{"formula": "TiS2I2", "sg": "P-1", "xc": "vdW-DF-C09", "computed smallest direct gap [eV]": 0.673}
{"formula": "Ta2Pt2Se5Te3", "sg": "P3m1", "case": "neutral Se-on-Te antisite defect (SeTe) (site 2 of 3), 36-atom supercell, referenced to the pure elements", "xc": "rVV10", "defect formation energy [eV]": -0.60}
{"formula": "NiSbAs", "sg": "Pmn21", "xc": "WC", "remark": "doubtful: it includes the strain energy of another functional's geometry", "energy of formation [eV per atom]": -0.26}
{"formula": "BN (boron nitride)", "sg": "P-6m2", "case": "B-site Au (AuB) (site 1 of 2), dopant: Au, 12.5%", "xc": "hybrid DFT (HSE06)", "computed widest gap near the Fermi level [eV]": 1.757, "computed gap between filled and empty levels [eV]": 0.000, "experiment": "undoped BN (P-6m2): optical gap 6.04 eV (deep-UV cryogenic micro-photoluminescence of the exciton)"}